First-principles data

Cr3Si-type Nb3Rh
functional: MS-B86bl
near-Fermi-level density of states (DOS, window half-width ≈ 0.2 eV): 0.708 states/eV per atom

As2 Ba3 Be3 H3 P1 [R3, rhombohedral], +2.4% biaxial strain in the (10-10) plane
functional: PET-OMAD-S (machine-learned potential)
strain energy Es: 7.161 meV/atom
mean in-plane normal stress in the tension-positive convention: 2.611 GPa

Bi3 Ga1 Sn1 Zn1 [Imm2, orthorhombic], +2.25% shear strain between [001] and [100]
functional: SevenNet-l3i5 (machine-learned potential)
strain energy Es: 0.301 meV/atom
shearing stress: 0.132 GPa

Al3 As3 Ga1 Sb1 [P3m1, trigonal]
functional: PET-OMAD-S (machine-learned potential)
incompressibility: 60 GPa

In1 Po2 Y1 [R-3m, rhombohedral]
functional: PET-MAD-S 1.6 (machine-learned potential)
elastic constant C44: 23.83 GPa
ν (Hill average): 0.261
polycrystalline P-wave velocity: 2.801 km s⁻¹
transverse sound velocity vt of the polycrystalline aggregate: 1.592 km s⁻¹
θD from elastic constants: 158.8 K

At2 F1 La1 [R3m, rhombohedral]
functional: HSE06+D3
theoretical min. direct gap: 3.127 eV
modulus of rigidity (Hill average): 9.18 GPa
modulus of elasticity (Hill average): 23.61 GPa
elastic constant C11: 67.36 GPa
elastic constant C12: 28.08 GPa
elastic constant C13: 3.53 GPa

Ge1 Ni6 Ru2 Si3 [Pm, monoclinic], +0.5% biaxial strain in the (100) plane
functional: PET-MAD-S 1.6 (machine-learned potential)
strain energy Es: 0.362 meV/atom
mean in-plane normal stress in the tension-positive convention: 0.984 GPa

Ru1 Ta2 [C2/m, monoclinic]
functional: PBEsol
volume per atom: 16.2 Å³/atom

Mn1 Ni2 Sb1 [Pm-3m, cubic]
functional: PBEsol
near-Fermi-level density of states (DOS, window half-width ≈ 0.4 eV): 0.585 states/eV per atom
spin polarization ratio near the Fermi energy: -0.98 %
highest spin magnetic moment among all atomic sites: 3.513 μB

Mo3Au5 [Cmmm], at 6 GPa
functional: r²SCAN+rVV10
volume per atom: 16.1 Å³/atom

Au1 Mg3 Rh4 [P4/mmm, tetragonal]
functional: vdW-DF-cx
near-Fermi-level density of states (DOS, window half-width ≈ 0.2 eV): 1.029 states/eV per atom

Pd4 Pt1 Te1 [C2/m, monoclinic]
functional: PBEsol+DMFT
largest paramagnetic-state d-shell local moment at long times: 0.040 μB
max. instantaneous d moment: 0.685 μB
quasiparticle mass enhancement factor m*/mb: 1.050

Ag1 Ca2 Pt3 [R-3m, rhombohedral]
functional: MACE-MPA-0 (machine-learned potential)
lowest zone-center optical phonon frequency (negative if imaginary): 62.02 cm^-1

Ga3 In1 P3 Sb1 [P3m1, trigonal]
functional: SOGGA
remark: without LO-TO splitting
ω_max(Γ): 366 cm^-1

Mn3 Sn1 [P63/mmc, hexagonal]
functional: PET-OMat-S (machine-learned potential)
volume per atom: 13.1 Å³/atom

hexagonal lithium peroxide [P63/mmc, hexagonal], -4.5% biaxial strain in the (10-10) plane
functional: ωB97X
volume per atom: 7.7 Å³/atom
measured: unstrained LiO (P63/mmc): volume 8.47 Å³/atom (diffraction)